Computed values

[PBE] HfGe2SiO8 (space group Cmmm, #65): calculated energy band gap = 2.37 eV
[B3LYP] ScGaAl2N4 (space group P-42m), -0.8% biaxial strain in the (001) plane: calculated energy band gap = 4.83 eV
[PBEsol0] KCu2NbSe4 (space group Ama2, #40), -2.4% biaxial strain in the (001) plane: calculated energy band gap = 2.94 eV
[GLLB-SC] AlGa2N3 (space group Cc, #9): calculated energy band gap = 4.05 eV [experiment: AlGa2N3 (alloy, P63mc): band gap = 4.09 eV (film, photoluminescence peak)]